Computed values

Calculations on Ta4C (space group Pm-3m) with MACE-MPA-0 (machine-learned potential) yield a lowest zone-center optical phonon frequency (negative if imaginary) of 74.22 cm^-1.
Calculations on W3MoO12 (space group P4mm) with PET-MAD-S 1.6 (machine-learned potential) yield a lowest zone-center optical phonon frequency (negative if imaginary) of -178.3 cm^-1.
With rVV10, we obtain for VNbS4 (space group P-6m2) a lowest zone-center optical phonon frequency (negative if imaginary) of 24.76 cm^-1.
Calculations on 2H-CuAlO2 (pressurized to 5 GPa) with DFT (PBEsol) yield a lowest zone-center optical phonon frequency (negative if imaginary) of 70.01 cm^-1 and an average high-frequency dielectric constant of 5.723. When CuAlO2 (R-3m) at ambient pressure is measured, the electronic permittivity is 3.6 (single crystal, along c, refractive index from interference fringes).
With GFN1-xTB (tight binding), we obtain for NbSi3C4 (space group P3m1) a lowest zone-center optical phonon frequency (negative if imaginary) of 86.39 cm^-1.
With PET-OMat-S (machine-learned potential), we obtain for Cd2SnS3 (space group P-3m1) a lowest zone-center optical phonon frequency (negative if imaginary) of 35.57 cm^-1.
Calculations on ScGaN2 (space group P3m1) (constrained to the ScAlN2 lattice) with PET-MAD-S 1.6 (machine-learned potential) yield a lowest zone-center optical phonon frequency (negative if imaginary) of 147.3 cm^-1.
With MACE-MPA-0 (machine-learned potential), we obtain for Al6P2NAs3 (space group P31m) a lowest zone-center optical phonon frequency (negative if imaginary) of 98.22 cm^-1.
With DFT (PBEsol), we obtain for Al3PAs2 (space group P3m1) ((0001) biaxial strain, ε∥ = +1%, ε⊥ = 0) a lowest zone-center optical phonon frequency (negative if imaginary) of 66.56 cm^-1 and an average high-frequency dielectric constant of 9.199.
Calculations on InS (space group C2/m) (constrained to the InSe lattice) with vdW-DF-cx yield a lowest zone-center optical phonon frequency (negative if imaginary) of 61.86 cm^-1.
Calculations on 2H-AlP (-1% uniaxial deformation along [1-100]) with PET-OMAD-S (machine-learned potential) yield a lowest zone-center optical phonon frequency (negative if imaginary) of 95.18 cm^-1.
With PBE+D3(BJ), we obtain for ZrPtSe4 (space group P2/m) a lowest zone-center optical phonon frequency (negative if imaginary) of -114.7 cm^-1.